DFT results

Within vdW-DF2, ZnSO4·7H2O in P212121 is found to have a volume per atom of 9 Å³ per atom. Within r2SCAN0, spinel Tm₂CdS₄ is found to have a volume per atom of 24 Å³ per atom. Cs₂AgBiBr₆ in Fm3̄m was studied in rVV10, where its volume per atom equals 37 Å³ per atom. As measured, Rb2Zn3(SeO3)4 (P21/c) has a volume of 17.32 Å³/atom (293 K, diffraction). Within r2SCAN+rVV10, Rb₂Zn₃(SeO₃)₄ in P2₁/c is found to have a volume per atom of 17 Å³ per atom. In the lab, LiBaB9O15 (R-3c) shows a volume of 11.43 Å³/atom (diffraction). Within revPBE, LiBaB₉O₁₅ in R3̄c is found to have a volume per atom of 12 Å³ per atom. C15 GdFe₂ in Fd3̄m was studied in B3LYP, where its volume per atom equals 18 Å³ per atom. sulvanite Cu₃NbSe₄ in P4̄3m was studied in HSE06+D3, where its volume per atom equals 21 Å³ per atom. Within PBE0, B₆P in R3̄m is found to have a volume per atom of 9 Å³ per atom. Experimentally, La2O3 (Ia-3) has a volume of 18.62 Å³/atom (diffraction). hexagonal La₂O₃ in P3̄m1 was studied in r2SCANh, where its volume per atom equals 16 Å³ per atom. Experiment gives Sc2Co (I4/mcm) a volume of 19.04 Å³/atom (diffraction). Within MACE-MPA-0 (a learned potential that was trained on PBE), at its own relaxed structure and not DFT's, Sc2Co in I4/mcm is found to have a volume per atom of 18 Å³ per atom. When ZrZn2 (Fd-3m) is measured, the volume is 16.86 Å³/atom (diffraction). C15 ZrZn₂ was studied in rVV10, where its volume per atom equals 17 Å³ per atom. When Na2S (Fm-3m) is measured, the volume is 23.39 Å³/atom (diffraction). antifluorite Na₂S in Fm3̄m was studied in r2SCAN-L, where its volume per atom equals 23 Å³ per atom.